Simulation summary

Within r²SCAN, cobalt at the scandium position (CoSc) in NaCl-type ScS (1 in 16) is found to have a N(E) within ~0.4 eV of E_F of 0.500 states/eV per atom.

Within HSE06, FeAuSb4 (P21/c) is found to have a N(E) within ~0.4 eV of E_F of 0.373 states/eV per atom.

A neutral vanadium-on-aluminum antisite in Heusler V3Al (32-atom cell) was studied in r²SCAN (remark: doubtful: the average over energy may be far from the value at the Fermi level itself, and can even change the other way), where its N(E) within ~0.4 eV of E_F equals 1.025 states/eV per atom.

Measurements on FeGe2 (I4/mcm) find an ordered moment of 1.2 μB (for Fe). CuAl2-type FeGe2 was studied in OFR2, where its N(E) within ~0.4 eV of E_F equals 0.454 states/eV per atom, its spin polarization ratio near the Fermi energy equals -7.74 % and its maximum atom-resolved spin moment equals 1.523 Bohr magnetons.

Within r²SCAN, a neutral aluminum vacancy (VAl) in IrCuAl2 (Fm-3m, #225) (32-atom cell) is found to have a N(E) within ~0.4 eV of E_F of 0.344 states/eV per atom.

Sb substituting for Si (next to 3 Ge and 1 Sn) in Si2GeSn (R-3m) (1 in 16) was studied in r2SCAN+rVV10, where its N(E) within ~0.4 eV of E_F equals 0.160 states/eV per atom.

Within PBEsol, a neutral magnesium vacancy (VMg) in Mg2GdNi9 (R-3m, #166) (36-atom cell) is found to have a N(E) within ~0.4 eV of E_F of 1.154 states/eV per atom, a spin polarization ratio near the Fermi energy of 14.85 %, a total magnetic moment per cell of 16.57 Bohr magnetons and a maximum atom-resolved spin moment of 6.966 Bohr magnetons.

Within rVV10, W3VS7Se (P3m1) is found to have a N(E) within ~0.4 eV of E_F of 0.166 states/eV per atom, a spin polarization ratio near the Fermi energy of -32.03 % and a maximum atom-resolved spin moment of 0.757 Bohr magnetons.